Computed values

* Ni3FeS4 in C2/m: DFT (r2SCAN) largest atomic moment 3.22 μB, magnetisation 0.20 T, lead of parallel spins over the best other order -122 meV per magnetic atom
* O3-NaO2Sc: r2SCAN+rVV10 bulk modulus 118 GPa
* chalcopyrite CGSe: hybrid DFT (HSE06) energy of formation -0.64 eV/atom; vs experiment: formation enthalpy = -316.6 kJ/mol
* Cr2GaC in P63/mmc: DFT (r2SCAN) shear strain at the peak stress 15 %, ideal shear strength of the (001) planes along a 9.73 GPa
* orthorhombic MnCoSi in Pnma, (101) surface: DFT (r2SCAN) surface energy 1.88 J/m2
* Fe2Ga3Mn4 in C2/m: DFT (r2SCAN) density 7.59 g/cm³, energy above competing phases 61 meV/atom, cohesive energy 3.54 eV/atom, states at Fermi level 0.40 per eV per atom
* HgTe3Zn2 in Cc: hybrid DFT (HSE06) calculated least direct gap 1.44 eV
* Fe7Ni3 in C2/m, (201) surface: DFT (r2SCAN) surface energy 2.37 J/m2
* LiCaAs in Pnma: hybrid DFT (HSE06) energy of formation -1.17 eV/atom
* Al3Mn4Ti2 in P-3m1: DFT (r2SCAN) magnetisation μ0M in r2SCAN 0.00 T
* Cl3LiPb in R3c: the RPA on the volume (on r2SCAN's orbitals) volume by the RPA 23.66 Å³ per atom
* AlCdSbTe in R3m: HSE06, with r2SCAN's spin-orbit correction calculated band gap in the cell 1.46 eV
* AlNbNi in Amm2, (010) face: DFT (r2SCAN) work function 4.50 eV
* CaNi2PSi in P4/nmm: DFT (r2SCAN) net moment 0.00 μB/atom
* Hg3MgS4 in P-43m: r2SCAN+rVV10 shear modulus 14 GPa, Young's modulus 40 GPa
* CaBi6V4O20 in P-1, (1-22) surface: DFT (r2SCAN) surface energy 0.57 J/m2
* CaCoLaNbO6 in Pc: hybrid DFT (HSE06) energy of formation -2.88 eV/atom
* Mn2NiPtSb2 in R3m: DFT (r2SCAN) net moment 1.37 μB/atom
* strontium thioaluminate (SrAl2S4) in Fddd: diffusion Monte Carlo on cohesion (with LDA's fixed nodes, against r2SCAN) correction by diffusion Monte Carlo to the cohesive energy 0.01 eV per atom
* wurtzite cadmium monosulfide: DFT (r2SCAN) volume 25.4 Å³/atom; vs experiment: volume = 25.12 Å³/atom (diffraction)
* Ce2Cu2Hg in Cmmm: DFT (r2SCAN) energy of formation -0.28 eV/atom
* Sr2CoRuO6 in C2/m: DFT (r2SCAN) density 6.00 g/cm³, energy above competing phases 12 meV/atom, cohesive energy 5.24 eV/atom
* N8Si6Sr in Imm2: DFT (r2SCAN) volume 11.7 Å³/atom; vs experiment: volume = 11.64 Å³/atom (diffraction)
* Co3PdTe8 in P2/m: r2SCAN+rVV10 (remark: the magnetic order is undecided) net moment 0.32 μB/atom